NbC (P-6m2); PBEsol; mean atomic volume: 11.3 Å³ per atom [lab value: NbC (Fm-3m): volume 11.16 Å³/atom (diffraction)]
NaLi2IrH6 (P-3m1); SG4; mean atomic volume: 11.4 Å³ per atom
Fe2Pd3Ni3 (Pm), under biaxial strain of -0.75% in the (001) plane; PBEsol; mean atomic volume: 12.2 Å³ per atom
CaLaCo2Si4 (Amm2); HSE12; mean atomic volume: 17.1 Å³ per atom
CoNi (Pm-3m); optB86b-vdW; mean atomic volume: 10.7 Å³ per atom
3R-NbS2; r²SCAN+D3(BJ); mean atomic volume: 19.4 Å³ per atom
β-MoNi4, uniaxial strain ε = -0.75% along [110]; PET-OMat-S (machine-learned potential); mean atomic volume: 11.6 Å³ per atom [lab value: unstrained MoNi4 (I4/m): volume 11.66 Å³/atom (diffraction)]
Cs2BaSrTe2F2 (P4mm), at 6 GPa; PBEsol; mean atomic volume: 27.0 Å³ per atom